formula & space group & system & theory & remark & result & experiment \\
\hline
Al$_5$CoLa & P4/mmm, #123 & pressurized to 6 GPa & HSE06 & - & min. optical phonon freq. at Γ (imag. as negative) 153.1 cm⁻¹ & - \\
CHfSnZr & P$\bar{6}$m2, #187 & - & PBEsol & - & formation enthalpy -0.87 eV atom⁻¹ & - \\
ordered RbAlSi$_{0.5}$Ge$_{0.5}$ & Amm2, #38 & - & r²SCANh & - & cell volume per atom 30.6 Å³/atom & - \\
gamma′-trinickel aluminide & - & biaxial ε$_∥$ = -0.8%, (001) plane & r²SCAN+rVV10 & - & cell volume per atom 10.8 Å³/atom & - \\
CaO$_6$PbZr$_2$ & Imm2, #44 & - & SevenNet-l3i5 (machine-learned potential) & - & frequency of the highest optical mode at Γ in the computed cell 742.8 cm⁻¹ & - \\
AgAl$_3$As$_2$Te$_2$ & P$\bar{4}$m2, #115 & - & r²SCAN & doubtful: two programs disagree under PBEsol & phonon thermal conductivity κ$_{ph}$ in the plane normal to c at room temperature 4.183 W/mK & - \\
AlGa$_2$NP$_2$ & Imm2, #44 & biaxial ε$_∥$ = -3%, (001) plane & PBEsol on HSE06 bands + SOC & doubtful & 300 K average hole mobility in the plane of the applied strain 198.0 cm² V⁻¹ s⁻¹ & - \\
InNaSe$_2$ & P$\bar{3}$m1, #164 & biaxial ε$_∥$ = -2%, (0001) plane & r²SCAN & - & cell volume per atom 23.5 Å³/atom & unstrained InNaSe2 (R-3m): volume 23.79 Å³/atom (diffraction) \\
NiRhVW & Pmmm, #47 & - & PBEsol & - & N(E) within ~0.2 eV of E$_F$ 0.655 states/eV per atom; average Fermi velocity 4.475 10⁵ m/s; isotropic shear modulus μ (Hill approximation) 124.7 GPa; Young's modulus (Voigt–Reuss–Hill average) 324.8 GPa; ν$_H$ 0.302; isotropic aggregate V$_P$ 5.895 km/s & - \\
BiCdP & I2$_1$2$_1$2$_1$, #24 & - & vdW-DF3-opt2 & - & formation enthalpy 0.06 eV atom⁻¹ & - \\
FrLi3S2 & P-3m1 & - & PBEsol & - & calculated direct gap E$_g$,dir 2.701 eV & - \\
Al$_3$PtTiW & Amm2, #38 & - & GAM & - & formation enthalpy -0.36 eV atom⁻¹ & - \\
ordered PbS$_{0.4}$Se$_{0.4}$Te$_{0.2}$ & R3m, #160 & - & LAK & doubtful: it includes the strain energy of another functional's geometry & formation enthalpy -0.67 eV atom⁻¹ & - \\
Ge$_2$O$_9$Si$_2$Sn & C2, #5 & - & HSE06 & - & polycrystalline transverse sound velocity 3.317 km/s; Debye temperature Θ$_D$ from the average sound velocity 481.1 K & - \\
Ag2In2Zr2Te5Se & Pm & - & PBEsol & - & polycrystalline transverse sound velocity 1.639 km/s; Debye temperature Θ$_D$ from the average sound velocity 180.0 K & - \\
Hg$_2$MgS$_6$Zn$_3$ & Cm, #8 & +4.5% shear, axes [001] and [010] & r²SCAN & - & min. optical phonon freq. at Γ (imag. as negative) 19.38 cm⁻¹ & - \\
ordered Mg$_2$In$_{0.5}$Ga$_{0.5}$BiN$_4$ & Pm, #6 & - & mBEEF & - & hole eff. mass (directional harmonic avg.) 0.439 m0 & - \\
D022-GaMn$_3$ & I4/mmm, #139 & +1% uniaxial deformation along [001] & PBEsol & - & net spin moment 0.41 Bohr magnetons per atom & unstrained GaMn3 (tetragonal D0_22, I4/mmm): saturation moment per atom 0.25 μB (approximate value) \\
CaO$_8$Zn$_7$ & P3m1, #156 & - & AM05 & - & hole eff. mass (directional harmonic avg.) 0.621 m0 & - \\
CoGe$_2$IrLa & I$\bar{4}$m2, #119 & - & PBEsol & - & N(E) within ~0.2 eV of E$_F$ 0.544 states/eV per atom; isotropic shear modulus μ (Hill approximation) 75.47 GPa; Young's modulus (Voigt–Reuss–Hill average) 190.9 GPa; stiffness matrix element C11 226.6 GPa; stiffness matrix element C12 96.22 GPa; stiffness matrix element C13 98.41 GPa & - \\
O$_4$SnZr & Cmmm, #65 & - & HISS & - & min. optical phonon freq. at Γ (imag. as negative) 138.4 cm⁻¹ & - \\
BiIn$_2$S$_6$Sb & Pmn2$_1$, #31 & - & PBEsol+D3 & - & calculated band-gap energy 1.41 eV & - \\
MoSiGe & P3212 & - & r²SCAN+rVV10 & - & formation enthalpy -0.23 eV atom⁻¹ & - \\
Ba$_6$Bi$_2$Br$_3$Sb & C2/m, #12 & - & PBEsol & - & isotropic shear modulus μ (Hill approximation) 12.57 GPa; Young's modulus (Voigt–Reuss–Hill average) 31.68 GPa; frequency of the highest optical mode at Γ in the computed cell 112.1 cm⁻¹; mixing enthalpy with respect to R$\bar{3}$m Ba$_2$SbBr and R$\bar{3}$m Ba$_2$BiBr 0.293 meV per atom; ν$_H$ 0.260; isotropic aggregate V$_P$ 2.675 km/s & - \\
ZnCu3 & Fm-3m & - & PBEsol & - & N(E) within ~0.2 eV of E$_F$ 0.291 states/eV per atom; average Fermi velocity 11.63 10⁵ m/s & - \\
TiSi2C3 & P3m1 & - & PBEsol & - & min. optical phonon freq. at Γ (imag. as negative) 128.4 cm⁻¹ & - \\
Eu2O2Se & P-3m1 & - & PBEsol & - & lattice constant a 3.867 Å; lattice parameter c 6.935 Å; calculated density 7.673 g cm⁻³; average nearest-neighbor distance 2.444 Å; mean interatomic distance between selenium and its 6 nearest neighbouring atoms 3.015 Å & a = 3.902 Å (single crystal, 100 K, single-crystal X-ray diffraction) \\
In2GeS & I-42d & - & MACE-MPA-0 (machine-learned potential) & - & isotropic shear modulus μ (Hill approximation) 15.79 GPa; Young's modulus (Voigt–Reuss–Hill average) 42.73 GPa; stiffness matrix element C11 59.55 GPa; stiffness matrix element C12 43.22 GPa; stiffness matrix element C13 40.86 GPa; stiffness matrix element C33 67.75 GPa & - \\
Ag$_3$C$_3$N$_3$S$_2$Te & Cm, #8 & - & PET-MAD-S 1.6 (machine-learned potential) & - & cell volume per atom 25.0 Å³/atom & - \\
BrCa$_2$CuO$_2$ & R$\bar{3}$m, #166 & - & r²SCAN & without LO-TO splitting & highest optical phonon frequency at Γ 649 cm⁻¹ & - \\
L12 Au$_3$Cu & - & -3% uniaxial deformation along [111] & r²SCAN & - & cell volume per atom 16.0 Å³/atom & unstrained Au3Cu (Pm-3m): volume 15.58 Å³/atom (diffraction) \\
Sc2AlF9 & P-3m1 & -2.4% biaxial strain in the (0001) plane & r²SCAN+D3(BJ)-ATM & - & min. optical phonon freq. at Γ (imag. as negative) -53.06 cm⁻¹; average high-frequency dielectric constant 2.053; directionally averaged long-wavelength refractive index 1.433; birefringence Δn (n$_e$ − n$_o$) 0.021 & - \\